Simulation summary

compound & space group & theory & remark & result & observed \\
\hline
ScPtAgIn & F-43m & PBEsol & - & elastic constant C$_{44}$ 68.96 GPa; ν$_{H}$ 0.377 & - \\
Mn3Fe3Co2Ni2 & P4mm & PET-OMat-S (machine-learned potential) & - & elastic constant C$_{44}$ 132.9 GPa; ν$_{H}$ 0.162 & - \\
TaMo$_{2}$ & P4/mmm, no. 123 & EAM (force field) & - & elastic constant C$_{44}$ 103.8 GPa; ν$_{H}$ 0.314; polycrystalline P-wave velocity 5.389 km s⁻¹; polycrystalline transverse sound velocity 2.807 km s⁻¹; θ$_{D}$ from the mean sound velocity 368.7 K & - \\
aluminum antimonide & P6$_{3}$/mmc, no. 194 & MACE-MPA-0 (machine-learned potential) & - & elastic constant C$_{44}$ 23.20 GPa; ν$_{H}$ 0.356; polycrystalline P-wave velocity 3.742 km s⁻¹; polycrystalline transverse sound velocity 1.771 km s⁻¹; θ$_{D}$ from the mean sound velocity 206.7 K & AlSb (F-43m): Poisson's ratio = 0.268 (isotropic average of measured elastic constants), longitudinal speed of sound = 4.91 km/s, transverse speed of sound = 2.84 km/s, Debye temperature = 292 K \\
La$_{3}$W$_{2}$N$_{6}$ & I4/mmm, no. 139 & PET-OMAD-S (machine-learned potential) & doubtful: the cell is unstable against strain in DFT & elastic constant C$_{44}$ 32.66 GPa; ν$_{H}$ 0.337; polycrystalline P-wave velocity 5.298 km s⁻¹; polycrystalline transverse sound velocity 2.627 km s⁻¹; θ$_{D}$ from the mean sound velocity 358.7 K & - \\
Li2BaO2 & P-3m1 & PBEsol & - & elastic constant C$_{44}$ 42.59 GPa; ν$_{H}$ 0.333; polycrystalline P-wave velocity 4.822 km s⁻¹; polycrystalline transverse sound velocity 2.415 km s⁻¹; θ$_{D}$ from the mean sound velocity 338.6 K & - \\
CaPd$_{4}$Zn$_{2}$ & I4/mmm, no. 139 & PET-OMAD-S (machine-learned potential) & - & elastic constant C$_{44}$ 28.53 GPa; highest Γ-point phonon frequency of the simulation cell 224.2 cm^-1; ν$_{H}$ 0.404 & - \\
TiAuAl$_{2}$ & P4/mmm, no. 123 & PET-OMat-S (machine-learned potential) & - & elastic constant C$_{44}$ 70.26 GPa; ν$_{H}$ 0.280 & - \\
FrZnBi & P$\bar{6}$m2, no. 187 & PET-MAD-S 1.6 (machine-learned potential) & - & elastic constant C$_{44}$ 8.34 GPa; ν$_{H}$ 0.254; polycrystalline P-wave velocity 2.366 km s⁻¹; polycrystalline transverse sound velocity 1.359 km s⁻¹; θ$_{D}$ from the mean sound velocity 131.3 K & - \\
Mg$_{4}$ScRh$_{5}$ & P4/mmm, no. 123 & PBEsol & - & elastic constant C$_{44}$ 73.63 GPa; ν$_{H}$ 0.287; polycrystalline P-wave velocity 5.470 km s⁻¹; polycrystalline transverse sound velocity 2.987 km s⁻¹; θ$_{D}$ from the mean sound velocity 402.7 K & - \\
FeCo$_{9}$ & P$\bar{6}$m2, no. 187 & PET-OMat-S (machine-learned potential) & - & elastic constant C$_{44}$ 74.16 GPa; ν$_{H}$ 0.233 & - \\
YVO4 & I41/amd & PET-OMat-S+D3(BJ) (machine-learned potential) & - & elastic constant C$_{44}$ 41.96 GPa; ν$_{H}$ 0.337; polycrystalline P-wave velocity 6.844 km s⁻¹; polycrystalline transverse sound velocity 3.391 km s⁻¹; θ$_{D}$ from the mean sound velocity 475.9 K & C44 = 48.3 GPa; YVO4 (I41/amd): Poisson's ratio = 0.33 (single crystal, Nd-doped) \\
Ga4AlP5 & R3m & PET-OMat-S (machine-learned potential) & - & elastic constant C$_{44}$ 44.06 GPa; ν$_{H}$ 0.234; empirically predicted hardness H$_{V}$ 7.451 GPa; polycrystalline P-wave velocity 6.227 km s⁻¹; polycrystalline transverse sound velocity 3.668 km s⁻¹; θ$_{D}$ from the mean sound velocity 439.6 K & - \\
CrMn2Al & P4/mmm & MACE-MPA-0 (machine-learned potential) & - & elastic constant C$_{44}$ 114.3 GPa; ν$_{H}$ 0.206 & - \\
PtNi$_{2}$Cu$_{5}$ & I4/mmm, no. 139 & EAM (force field) & - & elastic constant C$_{44}$ 94.09 GPa; ν$_{H}$ 0.321; polycrystalline P-wave velocity 4.630 km s⁻¹; polycrystalline transverse sound velocity 2.376 km s⁻¹; θ$_{D}$ from the mean sound velocity 350.6 K & - \\
PtNi$_{4}$Cu$_{4}$ & I4/mmm, no. 139 & r2SCAN & - & elastic constant C$_{44}$ 116.1 GPa; ν$_{H}$ 0.337; polycrystalline P-wave velocity 5.231 km s⁻¹; polycrystalline transverse sound velocity 2.593 km s⁻¹; θ$_{D}$ from the mean sound velocity 384.8 K & - \\
IrAu$_{2}$Zn$_{5}$ & I4/mmm, no. 139 & MACE-MPA-0 (machine-learned potential) & - & elastic constant C$_{44}$ 52.48 GPa; ν$_{H}$ 0.370; polycrystalline P-wave velocity 3.765 km s⁻¹; polycrystalline transverse sound velocity 1.712 km s⁻¹; θ$_{D}$ from the mean sound velocity 232.9 K & - \\
ZrCoCu$_{2}$ & Fmmm, no. 69 & SevenNet-l3i5 (machine-learned potential) & - & elastic constant C$_{44}$ 57.48 GPa; ν$_{H}$ 0.409; polycrystalline P-wave velocity 4.753 km s⁻¹; polycrystalline transverse sound velocity 1.862 km s⁻¹; θ$_{D}$ from the mean sound velocity 261.9 K & - \\
CuIn & P4/mmm & SevenNet-0 (machine-learned potential) & doubtful: it relaxed to a cell whose proportions differ from the given one's by over 8% & elastic constant C$_{44}$ 4.79 GPa; ν$_{H}$ 0.477 & - \\
LaMnTiGe$_{2}$ & I$\bar{4}$m2, no. 119 & MACE-MPA-0 (machine-learned potential) & - & elastic constant C$_{44}$ 57.73 GPa; ν$_{H}$ 0.260; polycrystalline P-wave velocity 4.800 km s⁻¹; polycrystalline transverse sound velocity 2.732 km s⁻¹; θ$_{D}$ from the mean sound velocity 334.0 K & - \\
Pt$_{7}$ZnSi$_{2}$ & I4/mmm, no. 139 & MACE-MPA-0 (machine-learned potential) & - & elastic constant C$_{44}$ 60.79 GPa; ν$_{H}$ 0.356; polycrystalline P-wave velocity 4.141 km s⁻¹; polycrystalline transverse sound velocity 1.960 km s⁻¹; θ$_{D}$ from the mean sound velocity 263.4 K & - \\
BaSr$_{2}$Ca$_{4}$ & P3m1, no. 156 & PET-MAD-S 1.6 (machine-learned potential) & - & elastic constant C$_{44}$ 7.93 GPa; ν$_{H}$ 0.241; polycrystalline P-wave velocity 3.212 km s⁻¹; polycrystalline transverse sound velocity 1.876 km s⁻¹; θ$_{D}$ from the mean sound velocity 168.7 K & - \\
Li$_{6}$NCl$_{3}$ & P$\bar{3}$m1, no. 164 & PET-OMat-S (machine-learned potential) & - & elastic constant C$_{44}$ 23.15 GPa; ν$_{H}$ 0.222; polycrystalline P-wave velocity 6.233 km s⁻¹; polycrystalline transverse sound velocity 3.727 km s⁻¹; θ$_{D}$ from the mean sound velocity 503.5 K & - \\
SrPtO$_{3}$ & R$\bar{3}$, no. 148 & SevenNet-0 (machine-learned potential) & - & elastic constant C$_{44}$ 32.77 GPa; ν$_{H}$ 0.435; polycrystalline P-wave velocity 4.034 km s⁻¹; polycrystalline transverse sound velocity 1.363 km s⁻¹; θ$_{D}$ from the mean sound velocity 189.9 K & - \\